Computed values

## orthorhombic Fe2Ga2O9Sb2 (Pbam)
r²SCAN+U results
net spin moment: 0.00 μB/atom

## zircon-type ScVO4 (I41/amd)
r²SCANh results
E_form: -3.16 eV/atom

## orthorhombic Al4CO4 (Cmc21)
HSE results
calculated band gap: 5.18 eV

## trigonal B2O6Pb2Sr (P-3)
HSE results
calculated direct band gap: 4.51 eV

## ilmenite MgO3Ti
r²SCAN results
cell volume per atom: 10.2 Å^3/atom
lab value: volume = 10.25 Å³/atom (diffraction)

## 1T-Se2Zr (P-3m1)
HSE results
calculated band gap: 0.82 eV
lab value: band gap = 1.2 eV

## tetragonal Ba2F6Zn (I4/mmm)
r²SCAN results
mass density: 5.56 g cm⁻³
formation energy ΔEcp relative to the most competing phases: 4 meV atom⁻¹
E_coh per atom: 4.87 eV/atom

## rhombohedral Y2CH (R-3m)
r²SCAN results
maximum on-site magnetic moment: 0.06 Bohr magnetons
μ0M: 0.08 T
abs(P(EF)): 22 %